Calculated properties

Compound; Space group; System; Theory; Remark; Result; lab value
Li2TiO3; Imm2; -; PET-MAD-S 1.6 (machine-learned potential); without LO-TO splitting; highest optical phonon frequency at Γ 621 cm-1; -
GdCuMnGe2; I-4m2; -; DFT-HSE06; -; bulk modulus B 90 GPa; -
In₆AlAs₆P; R3m, No. 160; -; DFT-PBEsol; -; "lowest optical phonon frequency at Γ (imaginary shown as negative) 25.53 cm-1; κ_l,avg (300 K) 13.62 W/mK; lattice thermal conductivity perpendicular to the c axis at 300 K 15.44 W/mK; directionally averaged lattice thermal conductivity at 300 K without isotope scattering 13.64 W/mK"; -
ordered Mg₂In₀.₅Ga₀.₅AsN₄; Pm, No. 6; -; DFT-PBEsol; -; θ_D^el 568.9 K; -
RbNa2SbSeS3; Cm; -; DFT-r2SCAN; -; calculated minimum direct band gap 2.444 eV; -
Cu2SnS3; Imm2; at 12 GPa; DFT-r2SCAN; -; volume 17.7 Å³ per atom; Cu2SnS3 (Cc) at ambient pressure: volume 20.11 Å³/atom (diffraction)
La₃O₄I; P4/mmm, No. 123; at the lattice parameters of La₃O₄At; DFT-HSE06; -; calculated VBM–CBM gap 4.11 eV; -
AcLuS₃; Cmcm, No. 63; -; HISS; -; "polycrystalline transverse sound velocity 2.475 km s⁻¹; θ_D^el 281.8 K"; -
Mn₃PtC; P4̄m2, No. 115; -; rev-vdW-DF2; -; net spin moment 0.00 μB/atom; -
Rh₂CuAl; P4/mmm, No. 123; -; DFT-PBEsol; -; "density of states within about 0.2 eV of the Fermi energy 1.000 states/eV per atom; mean carrier speed at the Fermi energy 2.859 10⁵ m/s; modulus of rigidity (Hill average) 88.41 GPa; Young's modulus (Voigt–Reuss–Hill average) 233.6 GPa; direction-averaged Drude plasma frequency 4.769 eV; Drude ħω_p (ab-plane component) 4.588 eV"; -
Li2HgSnSeTe3; Cm; +1.6% uniaxial strain along [010]; PET-OMat-S (machine-learned potential); -; lowest optical phonon frequency at Γ (imaginary shown as negative) 32.66 cm-1; -
MgCdHgS₃; P3m1, No. 156; -; HSE06@PBE; -; calculated minimum direct band gap 1.710 eV; -